First-principles data

## MgZnO2 in P3m1, +3% uniaxial strain along [0001]
HSE06@PBE results
calculated direct band gap: 3.497 eV
expt.: MgZnO2 (alloy, P63mc): band gap 4.5 eV (film)

## Tl2CsScF6 in I4/m
MS2 results
calculated direct band gap: 4.177 eV

## CdHgSTe in P3m1
PBE0 results
remark: doubtful: the run may have ended in a false, metastable or unconverged electronic or spin state
calculated direct band gap: 0.674 eV

## ZnSnAs₂ in I4̄2d, tetragonal, in the ZnGeAs₂ lattice
WC results
calculated direct band gap: 0.384 eV
expt.: unstrained ZnSnAs2 (I-42d): band gap 0.7 eV